First-principles data

AuIrSr4 in P4/mmm was studied in PET-OMat-S (machine-learned potential), where its stiffness matrix element C44 equals 8.03 GPa, its Poisson's ratio (Hill) equals 0.305, its aggregate compressional wave velocity VP equals 2.893 km s⁻¹, its transverse elastic wave velocity in the polycrystal equals 1.531 km s⁻¹ and its θD from the mean sound velocity equals 156.2 K.
Within DFT (r2SCAN), Ga2Al3Se8 in C2/m is found to have a volume per atom of 22.0 Å^3/atom.
Within TPSSh, BiCaHMg in P4/nmm is found to have a theoretical E_gap of 0.52 eV.
Cu2HgSnSeTe3 in Cm was studied in DFT (LDA) (remark: doubtful: it includes the strain energy of another functional's geometry), where its E_form equals -0.15 eV/atom.
ordered CuIn0.5Ga0.5Se2 in I-42m was studied in DFT (r2SCAN), where its E_form equals -0.56 eV/atom.
Within vdW-DF, HgPtCl6 in C2/m (-1.5% uniaxial strain along [001]) is found to have a theoretical E_gap of 0.97 eV.
Within GFN1-xTB (tight binding), ordered AlP0.5As0.25Sb0.25 in P-42m is found to have a stiffness matrix element C44 of 14.09 GPa, a Poisson's ratio (Hill) of 0.352, a calculated Vickers hardness (empirical relation) of 2.877 GPa, an aggregate compressional wave velocity VP of 4.936 km s⁻¹, a transverse elastic wave velocity in the polycrystal of 2.357 km s⁻¹ and a θD from the mean sound velocity of 280.9 K.
Measurements on unstrained WSe2 (P63/mmc) find a volume of 20.15 Å³/atom (diffraction). 2H-tungsten diselenide (+4.5% biaxial strain in the (0001) plane) was studied in rVV10, where its volume per atom equals 23.0 Å^3/atom.
spinel CdIn2O4 in Fd-3m was studied in DFT (PBEsol), where its E_form equals -1.50 eV/atom.
Within HSEsol+SOC, AlB3GaSb5 in R3m (remark: doubtful: the gap is so narrow that the bands may be crossed or inverted) is found to have a theoretical lowest direct bandgap of 0.220 eV.
GeP2 in Pa-3 was studied in DFT (r2SCAN), where its DOS within ~0.4 eV of EF equals 0.235 states/eV per atom.
ordered Mg0.4Cd0.2Zn0.4S in I-4m2 was studied in hybrid DFT (HSE06), where its theoretical E_gap equals 3.39 eV.
Within HSEsol, InO6Y3 in R3 is found to have a volume per atom of 13.7 Å^3/atom.
Ge4OS7 in P1 was studied in hybrid DFT (HSE06), where its E_form equals -0.46 eV/atom.
gallium tantalate in I4_1md was studied in r2SCAN+D3(BJ), where its E_form equals -2.67 eV/atom.
Within mBEEF, ordered Ga0.75Al0.25As0.5Sb0.5 in Pmm2 is found to have a volume per atom of 25.9 Å^3/atom.
Within CHGNet 0.3.0 (machine-learned potential), Hf3BN2 in Immm (-2.25% biaxial strain in the (001) plane, other dimensions held) is found to have an E_strain of 25.39 meV atom⁻¹ and a half-trace of the in-plane stress tensor (compression negative) of -14.77 GPa.
In2LaO6Sc in R-3 (on the lattice of LaAlIn2O6) was studied in DFT (r2SCAN), where its mean nearest-neighbour distance equals 2.096 Å and its mean distance between the scandium site and the 6 closest atoms equals 2.080 Å.
Within DFT (r2SCAN), Eu3InO in Pm-3m is found to have a minimum optical phonon frequency ω_min at the Γ point (imaginary modes negative) of 66.01 1/cm.
N4WZn3 in I-42m was studied in DFT (LDA) (remark: doubtful), where its electron effective mass m* equals 0.63 m_0.
In experiments on unstrained BAs (zinc blende, F-43m), the smallest direct gap is 4.12 eV (300 K, spectroscopic ellipsometry). wurtzite BAs in P63mc (+0.5% biaxial strain in the (10-10) plane) was studied in GLLB-SC, where its theoretical lowest direct bandgap equals 2.540 eV.
MgZn3S2Se2 in R3m (-0.5% uniaxial strain along [0001]) was studied in DFT (PBEsol) (remark: without LO-TO splitting), where its ω_max(Γ) equals 378 1/cm.
Within HSE06+D3, ordered InTe0.5Se0.25S0.25 in R3m is found to have a minimum optical phonon frequency ω_min at the Γ point (imaginary modes negative) of 13.43 1/cm.
Li3AgSr4As4 in I-42m was studied in hybrid DFT (HSE06), where its theoretical E_gap equals 1.22 eV.
δ′-dititanium nitride (-3% biaxial strain in the (100) plane) was studied in hybrid DFT (HSE06) (remark: without LO-TO splitting), where its ω_max(Γ) equals 732 1/cm.
Within PET-OMat-S (machine-learned potential), zinc-blende CdSe in F-43m (-2.4% uniaxial strain along [111]) is found to have an E_strain of 2.983 meV atom⁻¹ and a uniaxial normal stress (compression negative) of -1.327 GPa.
GeRu2SiY in I4mm was studied in MACE-MPA-0 (machine-learned potential), where its minimum optical phonon frequency ω_min at the Γ point (imaginary modes negative) equals 100.5 1/cm.
FeGa5Hf in P4/mmm was studied in LDA (VWN), where its DOS within ~0.2 eV of EF equals 0.385 states/eV per atom.
Pb4MgS3Se2 in I4mm was studied in TASK, where its theoretical lowest direct bandgap equals 1.772 eV.
Within MACE-MPA-0+D3(BJ) (machine-learned potential), Ga4O7Sr in C2/c is found to have a minimum optical phonon frequency ω_min at the Γ point (imaginary modes negative) of 67.83 1/cm.
Within rVV10, ordered CuGaS1.5Te0.5 in P3m1 is found to have an E_form of -0.30 eV/atom.
GaSb3Se4Te2 in Cm was studied in PET-OMAD-S+D3(BJ) (machine-learned potential) (remark: doubtful: this method may have relaxed the cell to another structure than the given one), where its volume per atom equals 25.0 Å^3/atom.